DFT results

Task: estimate the PBE result for TiO2(B) (C2/m) (+1% uniaxial strain along [010]).
Answer: calculated smallest direct gap 2.873 eV
As measured, unstrained TiO2 (anatase, I41/amd) has a smallest direct gap of 3.5 eV.

Q: What does GFN1-xTB (tight binding) give for BN (Fmm2) ([100] axis strained uniaxially by -2.4%)?
A: The calculated smallest direct gap is 3.914 eV.
Experiment gives BN (hexagonal (layered), P63/mmc) a smallest direct gap of 6.42 eV (film, 300 K, photocurrent excitation spectroscopy).

Q: What does optB88-vdW give for GaYN2 (Pmc21)?
A: The calculated smallest direct gap is 1.365 eV.

Task: estimate the PBEsol result for CdP4 (P21/c) ([001] axis strained uniaxially by +2.25%).
Answer: calculated smallest direct gap 0.533 eV
As measured, unstrained CdP4 (monoclinic, P21/c) has a band gap of 1.0 eV.

Q: What does PBE0 give for BaAl2TiO6 (R32)?
A: The calculated smallest direct gap is 3.609 eV.

Task: estimate the PBE+D3(BJ) result for wurtzite AlN (P63mc) (+2.4% uniaxial strain along [0001]).
Answer: calculated smallest direct gap 4.287 eV
Experiment gives unstrained AlN (wurtzite, P63mc) a band gap of 6.1 eV (0 K).

Q: What does PBE give for SnWO5 (Pmn21)?
A: The calculated smallest direct gap is 1.270 eV.

Q: What does GW (G0W0@PBEsol) give for GeSiN2O (Cm) (ε_biax = -2.4% in the (001) plane)?
A: The calculated smallest direct gap is 6.511 eV.

Q: What does PBE0@PBE give for BaSrHf2O6 (P4/mmm) ([001] axis strained uniaxially by +2.4%)?
A: The calculated smallest direct gap is 6.337 eV.

Task: estimate the HSEsol result for Ba2LaNbO6 (Fm-3m).
Answer: calculated smallest direct gap 4.536 eV

Task: estimate the GW (G0W0@PBEsol) result for Ca3CdO4 (Cmmm).
Answer: calculated smallest direct gap 4.469 eV

Q: What does PBE0@PBE give for beta-Ga2O3 (C2/m)?
A: The calculated smallest direct gap is 4.750 eV.
In the lab, Ga2O3 (C2/m) shows a smallest direct gap of 4.9 eV (β, ARPES).